{"compound": "(061) LaRuSi2 surface", "space_group": "No. 63", "method": "r²SCAN", "workfunction [eV]": 3.8}
{"compound": "β-yttrium pyrosilicate", "method": "r²SCAN", "modulus of rigidity [GPa]": 62, "Young modulus [GPa]": 164, "lab value": "shear modulus 65 GPa, Young's modulus 170 GPa"}
{"compound": "Li8N12Zr7", "space_group": "No. 12", "method": "r²SCAN", "volume [Å³ per atom]": 11}
{"compound": "Ga3O7V", "space_group": "No. 160", "method": "r²SCAN", "volume [Å³ per atom]": 12}
{"compound": "Ge4Ir3Na4Ru", "space_group": "No. 115", "method": "r²SCAN", "enthalpy of formation [eV atom⁻¹]": -0.4}
{"compound": "C2NbU", "space_group": "No. 166", "method": "r²SCAN", "total magnetic moment per atom [μB per atom]": 0.0}
{"compound": "SbTc", "space_group": "No. 198", "system": "elements: metals", "method": "r²SCAN", "minimum site-exchange energy of two unlike atoms [eV]": 3.38}
{"compound": "Ba6Ti5OS15", "space_group": "C2221", "system": "(011) surface", "method": "r²SCAN", "surface energy [J/m²]": 0.5}
{"compound": "LiMg2InO4", "space_group": "P4/mmm", "method": "r²SCAN+rVV10", "total magnetic moment per atom [μB per atom]": 0.0}
{"compound": "CrO6Sc3", "space_group": "No. 148", "method": "r²SCAN", "remark": "the magnetic order is undecided", "total magnetic moment per atom [μB per atom]": 0.0}
{"compound": "Ba2Sc6Te9", "space_group": "No. 189", "method": "r²SCAN", "volumetric mass density [g cm⁻³]": 5.20, "energy relative to competing phases [meV atom⁻¹]": 48, "atomization energy per atom [eV atom⁻¹]": 4.40, "density of states at the Fermi level [per eV per atom]": 0.23}
{"compound": "LiY6Mg22", "space_group": "R3m", "method": "r²SCAN", "enthalpy of formation [eV atom⁻¹]": -0.1}
{"compound": "ScTaN", "space_group": "P4/nmm", "method": "HSEsol", "volume [Å³ per atom]": 13}
{"compound": "CdGa2P4Si", "space_group": "No. 121", "method": "r²SCAN", "modulus of rigidity [GPa]": 50, "Young modulus [GPa]": 126}
{"compound": "(100) Br4CsPr surface", "space_group": "No. 125", "system": "against: GaAs", "method": "band alignment (HSE06, as a correction to r²SCAN+rVV10)", "remark": "about 1.3 eV less on a face of like energy; 4f levels left out", "hybrid-functional (HSE06) hole barrier ΔEv from GaAs for the most stable surface [eV]": 2.65}
{"compound": "Y8SnTa3O21", "space_group": "C2", "system": "(11-1) surface", "method": "r²SCAN", "surface energy [J/m²]": 1.1}